Computed values

Measurements on In0.5Ga0.5N (alloy, wurtzite, P63mc) find a band gap of 1.75 eV (film, 295 K, optical absorption). At the HSE06 level, ordered In0.5Ga0.5N (I-42d, #122) (+1% biaxial strain in (001), no Poisson relaxation) shows a calculated band gap of 1.4 eV.
According to r2SCAN+SOC, ScTi2InC (P4/mmm, #123) has a calculated band gap of 0.0 eV.
At the GAM level, AgIn3Sb2Te2 (P-4m2, #115) (+3% biaxial strain in (001), no Poisson relaxation) shows a calculated band gap of 0.0 eV.
According to LDA (VWN), ZrSn2S2Se4 (C2/m, #12) (remark: doubtful: the gap is so narrow that the bands may be crossed or inverted) has a calculated band gap of 0.1 eV.
According to B3LYP, ordered Mg0.8Zn0.2O (Immm, #71) (at 8 GPa) has a calculated band gap of 5.9 eV.
According to r2SCAN, Y2AlN3 (Immm) has a calculated band gap of 1.1 eV.
At the HISS level, CuGa2AsSe2 (I-4m2, #119) shows a calculated band gap of 1.3 eV.
According to HSE06, CaAu4Sb (F-43m, #216) has a calculated band gap of 0.0 eV.
According to MS-B86bl, Rb2AgBr3Cl (Amm2, #38) has a calculated band gap of 0.0 eV.
At the HSE06 level, LiNi2P2 (I4/mmm, #139) ((001) biaxial strain, ε = +1.5%) shows a calculated band gap of 0.0 eV.
Measurements on SrGa2O4 (phase not stated) find an optical gap of 4.7 eV (optical absorption). At the HSE06 level, strontium gallate (SrGa2O4) (C2, #5) shows a calculated band gap of 4.7 eV.
According to B1WC, LiAuH2 (R-3m, #166) has a calculated band gap of 1.1 eV.